Relaxed structures from a DFT study of C on Al's site in AlSb (F-43m)

They can include metastable forms, forms that only their symmetry keeps from distorting, and reference structures, such as a clean host or a free molecule. Many lattices were held, and may come from another functional.

A supercell with the defect (31 Al, 1 C and 32 Sb atoms, charge -1), relaxed in r2SCAN:
64
Lattice="0 12.3673 0 -12.3673 0 0 0 0 12.3673" pbc="T T T"
C 0 0.001 0.002
Al -9.337 3.023 0.014
Al -6.183 6.187 0.001
Al -3.025 9.336 0.015
Sb -10.982 1.387 1.384
Sb -1.382 10.978 1.382
Sb -4.63 1.533 1.539
Sb -7.753 4.614 1.529
Sb -1.545 4.623 1.543
Sb -10.823 7.73 1.545
Sb -4.614 7.756 1.534
Sb -7.742 10.817 1.542
Al -9.341 0.017 3.024
Al -12.351 3.025 3.028
Al -0.017 9.335 3.024
Al -3.026 12.344 3.023
Al -6.19 3.082 3.08
Al -9.279 6.174 3.089
Al -3.084 6.19 3.085
Al -6.18 9.281 3.089
Sb -7.757 1.535 4.612
Sb -1.542 1.535 4.626
Sb -10.838 4.615 4.615
Sb -4.631 4.627 4.627
Sb -7.73 7.728 4.637
Sb -1.535 7.757 4.616
Sb -10.82 10.816 4.623
Sb -4.614 10.835 4.614
Al -6.184 0.004 6.185
Al -9.285 3.085 6.179
Al -3.083 3.082 6.186
Al -6.179 6.175 6.179
Al -0.002 6.187 6.185
Al -9.279 9.278 6.189
Al -3.088 9.284 6.182
Al -12.364 12.36 6.182
Sb -10.826 1.539 7.742
Sb -7.731 4.632 7.729
Sb -4.637 7.728 7.729
Sb -1.544 10.825 7.745
Sb -4.611 1.536 7.757
Sb -1.534 4.614 7.753
Sb -10.835 7.754 7.755
Sb -7.755 10.834 7.754
Al -3.024 0.022 9.344
Al -0.02 3.025 9.339
Al -6.18 3.085 9.282
Al -9.278 6.189 9.278
Al -3.09 6.175 9.28
Al -12.352 9.337 9.344
Al -6.19 9.278 9.277
Al -9.344 12.344 9.343
Sb -7.737 1.534 10.821
Sb -10.819 4.621 10.817
Sb -4.618 4.613 10.836
Sb -1.544 7.731 10.823
Sb -7.754 7.754 10.835
Sb -4.623 10.816 10.817
Sb -1.384 1.39 10.988
Sb -10.986 10.978 10.986
Al -3.032 3.026 12.351
Al -12.365 6.174 12.364
Al -9.345 9.335 12.351
Al -6.183 12.355 12.363

A supercell with the defect (107 Al, 1 C and 108 Sb atoms, charge -1), relaxed in r2SCAN:
216
Lattice="0 18.5509 0 -18.5509 0 0 0 0 18.5509" pbc="T T T"
Al -12.381 0 0
Al -6.169 0 0
C 0 0 0
Al -15.534 3.017 0.018
Al -9.275 3.087 0
Al -12.39 6.161 0.002
Al 0 6.17 0
Al -15.464 9.276 0
Al -9.275 9.276 0
Al -3.087 9.276 0
Al -6.16 12.391 0.002
Al 0 12.382 0
Al -9.275 15.464 0
Al -3.016 15.535 0.018
Sb -17.172 1.379 1.38
Sb -1.38 17.171 1.38
Sb -10.827 1.543 1.544
Sb -4.618 1.541 1.542
Sb -13.952 4.599 1.531
Sb -7.724 4.631 1.545
Sb -1.542 4.618 1.542
Sb -17.008 7.724 1.544
Sb -10.833 7.718 1.538
Sb -4.631 7.724 1.545
Sb -13.92 10.827 1.545
Sb -7.718 10.833 1.538
Sb -1.544 10.827 1.544
Sb -17.01 13.933 1.542
Sb -10.827 13.92 1.545
Sb -4.599 13.952 1.531
Sb -13.933 17.009 1.542
Sb -7.724 17.007 1.544
Al -15.534 0.019 3.016
Al -18.532 3.017 3.016
Al -0.018 15.535 3.016
Al -3.016 18.532 3.016
Al -9.275 0 3.086
Al -12.386 3.085 3.084
Al -6.17 3.083 3.083
Al -15.466 6.165 3.084
Al -9.278 6.179 3.087
Al -3.083 6.171 3.083
Al -12.372 9.273 3.087
Al -6.178 9.278 3.087
Al 0 9.276 3.086
Al -15.468 12.38 3.083
Al -9.273 12.372 3.087
Al -3.084 12.386 3.084
Al -12.38 15.468 3.083
Al -6.165 15.467 3.084
Sb -13.952 1.531 4.599
Sb -7.724 1.545 4.631
Sb -1.542 1.541 4.618
Sb -17.02 4.599 4.599
Sb -10.83 4.628 4.629
Sb -4.636 4.636 4.636
Sb -13.923 7.721 4.629
Sb -7.729 7.729 4.634
Sb -1.545 7.724 4.631
Sb -17.006 10.827 4.631
Sb -10.822 10.822 4.634
Sb -4.629 10.83 4.629
Sb -13.915 13.915 4.636
Sb -7.721 13.922 4.629
Sb -1.531 13.952 4.599
Sb -17.01 17.009 4.618
Sb -10.827 17.006 4.631
Sb -4.599 17.02 4.599
Al -12.39 0.003 6.16
Al 0 0 6.169
Al -15.466 3.085 6.165
Al -9.278 3.087 6.178
Al -3.083 3.083 6.17
Al -18.548 6.161 6.16
Al -12.372 6.179 6.178
Al -6.181 6.182 6.181
Al -15.464 9.273 6.178
Al -9.275 9.276 6.181
Al -3.087 9.278 6.178
Al -12.369 12.369 6.181
Al -6.178 12.372 6.178
Al -0.002 12.391 6.16
Al -15.468 15.468 6.17
Al -9.273 15.464 6.178
Al -3.084 15.467 6.165
Al -6.16 18.549 6.16
Sb -17.008 1.543 7.724
Sb -10.833 1.538 7.718
Sb -4.631 1.545 7.724
Sb -13.923 4.628 7.721
Sb -7.729 4.634 7.729
Sb -1.545 4.631 7.724
Sb -17.013 7.718 7.718
Sb -10.824 7.727 7.728
Sb -4.634 7.729 7.729
Sb -13.917 10.822 7.729
Sb -7.728 10.823 7.728
Sb -1.538 10.833 7.718
Sb -17.006 13.92 7.724
Sb -10.822 13.917 7.729
Sb -4.629 13.922 7.721
Sb -13.92 17.006 7.724
Sb -7.718 17.013 7.718
Sb -1.544 17.007 7.724
Al -15.464 0 9.275
Al -9.275 0 9.275
Al -3.087 0 9.275
Al -12.372 3.087 9.273
Al -6.178 3.087 9.278
Al 0 3.087 9.275
Al -15.464 6.179 9.273
Al -9.275 6.182 9.275
Al -3.087 6.179 9.278
Al -12.369 9.276 9.275
Al -6.181 9.276 9.275
Al 0 9.276 9.275
Al -15.464 12.372 9.278
Al -9.275 12.37 9.275
Al -3.087 12.372 9.273
Al -12.372 15.464 9.278
Al -6.178 15.464 9.273
Al 0 15.464 9.275
Sb -13.92 1.545 10.827
Sb -7.718 1.538 10.833
Sb -1.544 1.543 10.827
Sb -17.006 4.631 10.827
Sb -10.822 4.634 10.822
Sb -4.629 4.628 10.83
Sb -13.917 7.729 10.822
Sb -7.728 7.727 10.824
Sb -1.538 7.718 10.833
Sb -17.013 10.833 10.833
Sb -10.824 10.823 10.824
Sb -4.634 10.822 10.822
Sb -13.923 13.922 10.83
Sb -7.729 13.917 10.822
Sb -1.545 13.92 10.827
Sb -17.008 17.007 10.827
Sb -10.833 17.013 10.833
Sb -4.631 17.006 10.827
Al -6.16 0.003 12.39
Al 0 0 12.381
Al -15.468 3.083 12.38
Al -9.273 3.087 12.372
Al -3.084 3.085 12.386
Al -12.369 6.182 12.369
Al -6.178 6.179 12.372
Al -0.002 6.161 12.39
Al -15.464 9.278 12.372
Al -9.275 9.276 12.369
Al -3.087 9.273 12.372
Al -18.548 12.391 12.39
Al -12.372 12.372 12.372
Al -6.181 12.369 12.369
Al -15.466 15.467 12.386
Al -9.278 15.464 12.372
Al -3.083 15.468 12.38
Al -12.39 18.549 12.39
Sb -17.01 1.541 13.933
Sb -10.827 1.545 13.92
Sb -13.915 4.636 13.915
Sb -7.721 4.628 13.923
Sb -17.006 7.724 13.92
Sb -10.822 7.729 13.917
Sb -4.629 7.721 13.923
Sb -13.923 10.83 13.923
Sb -7.729 10.822 13.917
Sb -1.545 10.827 13.92
Sb -10.83 13.922 13.923
Sb -4.636 13.915 13.915
Sb -7.724 17.006 13.92
Sb -1.542 17.009 13.933
Sb -4.599 1.531 13.952
Sb -1.531 4.599 13.952
Sb -17.02 13.952 13.952
Sb -13.952 17.02 13.952
Al -9.275 0 15.464
Al -3.016 0.019 15.534
Al -0.018 3.017 15.534
Al -12.38 3.083 15.468
Al -6.165 3.085 15.466
Al -15.468 6.171 15.468
Al -9.273 6.179 15.464
Al -3.084 6.165 15.466
Al -12.372 9.278 15.464
Al -6.178 9.273 15.464
Al 0 9.276 15.464
Al -15.466 12.386 15.466
Al -9.278 12.372 15.464
Al -3.083 12.38 15.468
Al -18.532 15.535 15.534
Al -12.386 15.467 15.466
Al -6.17 15.468 15.468
Al -15.534 18.532 15.534
Sb -13.933 1.541 17.01
Sb -7.724 1.543 17.008
Sb -17.01 4.618 17.01
Sb -10.827 4.631 17.006
Sb -4.599 4.599 17.02
Sb -13.92 7.724 17.006
Sb -7.718 7.718 17.013
Sb -1.544 7.724 17.008
Sb -17.008 10.827 17.008
Sb -10.833 10.833 17.013
Sb -4.631 10.827 17.006
Sb -7.724 13.92 17.006
Sb -1.542 13.933 17.01
Sb -13.952 13.952 17.02
Sb -10.827 17.007 17.008
Sb -4.618 17.009 17.01
Sb -1.38 1.379 17.172
Sb -17.172 17.171 17.172
Al -3.016 3.017 18.532
Al -6.16 6.161 18.548
Al -12.39 12.391 18.548
Al -15.534 15.535 18.532

A supercell with the defect (31 Al, 1 C and 32 Sb atoms, charge -1), relaxed in HSE06 with r2SCAN's correction to the forces for the k-mesh:
64
Lattice="0 12.3073 0 -12.3073 0 0 0 0 12.3073" pbc="T T T"
C 0 0 0.001
Al -9.299 3.008 0.018
Al -6.153 6.153 0
Al 0.001 6.152 0
Al -3.008 9.298 0.015
Sb -10.937 1.369 1.375
Sb -1.369 10.936 1.369
Sb -4.606 1.534 1.535
Sb -7.719 4.589 1.524
Sb -1.537 4.604 1.536
Sb -10.771 7.699 1.536
Sb -4.588 7.717 1.524
Sb -7.701 10.767 1.536
Al -9.297 0.014 3.009
Al -12.291 3.008 3.01
Al -0.014 9.298 3.007
Al -3.007 12.291 3.007
Al -6.161 3.07 3.07
Al -9.235 6.147 3.072
Al -3.071 6.159 3.071
Al -6.146 9.234 3.072
Sb -7.718 1.523 4.59
Sb -1.536 1.534 4.607
Sb -10.784 4.589 4.59
Sb -4.613 4.609 4.611
Sb -7.693 7.692 4.614
Sb -1.523 7.717 4.588
Sb -10.77 10.768 4.606
Sb -4.588 10.783 4.588
Al -9.237 3.069 6.146
Al -3.071 9.234 6.146
Al -6.153 0 6.153
Al -3.071 3.07 6.16
Al -6.153 6.148 6.154
Al 0 6.153 6.153
Al -9.234 9.234 6.161
Al 0 12.304 6.154
Sb -10.772 1.534 7.702
Sb -4.589 1.522 7.718
Sb -7.695 4.606 7.695
Sb -1.524 4.588 7.718
Sb -10.781 7.715 7.718
Sb -4.614 7.692 7.693
Sb -7.718 10.784 7.719
Sb -1.535 10.766 7.703
Al -6.147 3.068 9.236
Al -3.071 6.146 9.234
Al -9.233 6.157 9.235
Al -6.16 9.234 9.233
Al -3.008 0.014 9.297
Al -0.017 3.008 9.299
Al -12.289 9.295 9.299
Al -9.299 12.289 9.299
Sb -7.703 1.534 10.773
Sb -10.771 4.604 10.77
Sb -4.591 4.589 10.782
Sb -7.717 7.716 10.783
Sb -1.536 7.699 10.772
Sb -4.605 10.767 10.769
Sb -1.374 1.37 10.937
Sb -10.937 10.932 10.938
Al -3.01 3.009 12.29
Al -9.298 9.296 12.29
Al -6.153 12.304 12.306

A supercell with the defect (31 Al, 1 C and 32 Sb atoms, charge -1), relaxed in PBEsol with r2SCAN's correction to the forces for the k-mesh:
64
Lattice="0 12.3379 0 -12.3379 0 0 0 0 12.3379" pbc="T T T"
Al -6.169 0 0
C 0 0 0
Al -9.325 3.013 0.018
Al -6.169 6.169 0
Al 0 6.169 0
Al -3.013 9.325 0.018
Sb -10.977 1.361 1.362
Sb -1.361 10.976 1.362
Sb -4.616 1.54 1.541
Sb -7.739 4.599 1.526
Sb -1.54 4.616 1.541
Sb -10.798 7.722 1.541
Sb -4.599 7.739 1.526
Sb -7.722 10.797 1.541
Al -9.325 0.018 3.013
Al -12.32 3.013 3.013
Al -0.018 9.325 3.013
Al -3.013 12.32 3.013
Al -6.176 3.079 3.079
Al -9.259 6.162 3.079
Al -3.079 6.176 3.079
Al -6.162 9.259 3.079
Sb -7.739 1.526 4.599
Sb -1.54 1.54 4.616
Sb -10.812 4.599 4.599
Sb -4.623 4.622 4.623
Sb -7.716 7.715 4.623
Sb -1.526 7.739 4.599
Sb -10.798 10.797 4.616
Sb -4.599 10.812 4.599
Al -6.169 0 6.169
Al 0 0 6.169
Al -9.259 3.079 6.161
Al -3.079 3.079 6.176
Al -6.169 6.169 6.169
Al 0 6.169 6.169
Al -9.259 9.259 6.176
Al -3.079 9.259 6.161
Sb -10.798 1.54 7.722
Sb -4.599 1.526 7.739
Sb -7.716 4.622 7.716
Sb -1.526 4.599 7.739
Sb -10.812 7.739 7.739
Sb -4.623 7.715 7.716
Sb -7.739 10.812 7.739
Sb -1.54 10.797 7.722
Al -3.013 0.018 9.325
Al -0.018 3.013 9.325
Al -6.162 3.079 9.259
Al -9.259 6.176 9.259
Al -3.079 6.162 9.259
Al -12.32 9.325 9.325
Al -6.176 9.259 9.259
Al -9.325 12.32 9.325
Sb -7.722 1.54 10.798
Sb -10.798 4.616 10.798
Sb -4.599 4.599 10.812
Sb -7.739 7.739 10.812
Sb -1.54 7.722 10.798
Sb -4.616 10.797 10.798
Sb -1.361 1.361 10.977
Sb -10.977 10.976 10.977
Al -3.013 3.013 12.32
Al -9.325 9.325 12.32
